Au incorporated on the Be sublattice (Au_Be) in beta-BeO (substituted fraction x = 1/32) was studied in DFT-LDA, where its calculated widest gap near the Fermi level equals 3.812 eV and its calculated gap between filled and empty levels equals 0.118 eV. Experiment gives undoped BeO (wurtzite, P63mc) a band gap of 10.6 eV.
Within B1WC, Te incorporated on the Ge sublattice (Te_Ge) in kesterite Cu2ZnGeS4 in I-4 (substituted fraction x = 1/5) is found to have a calculated widest gap near the Fermi level of 1.792 eV and a calculated gap between filled and empty levels of 1.792 eV. Measurements on undoped Cu2ZnGeS4 (I-4) find a band gap of 2.25 eV (single crystal, spectroscopic ellipsometry at room temperature).
A neutral Se vacancy (site 2 of 3) in Pb5SSe3Te in Cm (30-atom cell) was studied in PBE0, where its calculated widest gap near the Fermi level equals 1.402 eV and its calculated gap between filled and empty levels equals 1.402 eV.
Within HSE, Mg2GeSi2O8 in C2/m is found to have a calculated widest gap near the Fermi level of 5.319 eV and a calculated gap between filled and empty levels of 5.319 eV.
Within rev-vdW-DF2, WAlO4 in C2/m is found to have a calculated widest gap near the Fermi level of 1.124 eV and a calculated gap between filled and empty levels of 1.124 eV.
A neutral Ag-on-Hf antisite in AgInHfS4 in Imma (56-atom cell) was studied in HSE, where its calculated widest gap near the Fermi level equals 0.996 eV, its calculated gap between filled and empty levels equals 0.428 eV, its net spin moment of the cell equals 1 μB and its largest spin moment on one atom equals 0.214 μB.
ZrO2 in Pca21 was studied in HSE, where its calculated widest gap near the Fermi level equals 5.561 eV and its calculated gap between filled and empty levels equals 5.561 eV. When ZrO2 (phase not stated) is measured, the band gap is 5.8 eV (indirect).
Hf incorporated on the Sn sublattice (Hf_Sn) in 4H-SnS2 (substituted fraction x = 1/8) was studied in DFT-LDA, where its calculated widest gap near the Fermi level equals 0.565 eV and its calculated gap between filled and empty levels equals 0.565 eV. Experiment gives undoped SnS2 (4-layer polytype, P63mc) a band gap of 2.22 eV (optical absorption).
KMgAgS2 in P2/c was studied in DD-r2SCANH, where its calculated widest gap near the Fermi level equals 4.354 eV and its calculated gap between filled and empty levels equals 4.354 eV.
Na incorporated on the Li sublattice (Na_Li) in K2LiAlP2 in Ibam (substituted fraction x = 1/4) was studied in DD-r2SCANH, where its calculated widest gap near the Fermi level equals 3.206 eV and its calculated gap between filled and empty levels equals 3.206 eV.
Within r²SCAN, As incorporated on the S sublattice (As_S) (next to 4 Mg) in Mg3Cd3S2Se4 in P3m1 (substituted fraction x = 1/8) is found to have a calculated widest gap near the Fermi level of 0.906 eV and a calculated gap between filled and empty levels of 0.483 eV.
Within HISS, 2H-SiC is found to have a calculated widest gap near the Fermi level of 3.659 eV and a calculated gap between filled and empty levels of 3.659 eV. In experiments on it, the band gap is 3.2 eV (2H).